Calculated properties

At the AM05 level, CuAu-type In0.5Ga0.5P (-2% biaxial strain in the (001) plane) shows a mean atomic volume of 22.2 Å3/atom.
In the lab, TiSb2 (I4/mcm) shows a volume of 21.42 Å³/atom (293 K, diffraction). According to DFT (PBEsol), TiSb2 [I4/mcm] has a mean atomic volume of 21.0 Å3/atom.
As measured, GeTe (Fm-3m) at ambient pressure has a volume of 27.27 Å³/atom (diffraction). At the DFT (PBEsol) level, α-germanium monotelluride [R3m] (at 4.5 GPa) shows a mean atomic volume of 24.2 Å3/atom.
According to PW91, ordered Mg0.5Zn0.5O [P-4m2] (-0.8% biaxial strain in the (100) plane) has a mean atomic volume of 12.2 Å3/atom.
At the DFT (PBEsol) level, ordered Ga0.5Al0.5P [P-4m2] shows a mean atomic volume of 20.3 Å3/atom.
According to DFT (PBEsol), zinc-blende aluminium phosphide (-0.5% biaxial strain in the (001) plane) has a mean atomic volume of 20.4 Å3/atom.
Measurements on unstrained CsO (Immm) find a volume of 26.11 Å³/atom (diffraction). According to DFT (r2SCAN), cesium peroxide [Immm] (+1.2% biaxial strain in the (001) plane) has a mean atomic volume of 26.9 Å3/atom.
Experimentally, MgO (Fm-3m) at ambient pressure has a volume of 9.34 Å³/atom (diffraction). At the PBE+D3(BJ) level, magnesia [Fm-3m] (at 9 GPa) shows a mean atomic volume of 8.8 Å3/atom.
According to PET-MAD-S 1.6 (machine-learned potential), beryllium telluride [F-43m] (-0.8% biaxial strain in the (001) plane) has a mean atomic volume of 22.4 Å3/atom.
At the DFT (r2SCAN) level, YGaN2 [P-4m2] (at 2.5 GPa) shows a mean atomic volume of 14.4 Å3/atom.
Measurements on unstrained GeO2 (P42/mnm) find a volume of 9.23 Å³/atom (diffraction). According to rigid-ion Morse (force field), rutile germania [P42/mnm] (-0.75% biaxial strain in the (001) plane) has a mean atomic volume of 9.3 Å3/atom.
As measured, unstrained CdS (F-43m) has a volume of 24.81 Å³/atom (diffraction). According to DFT (PBEsol), zinc-blende cadmium sulphide (+1% biaxial strain in the (111) plane) has a mean atomic volume of 25.1 Å3/atom.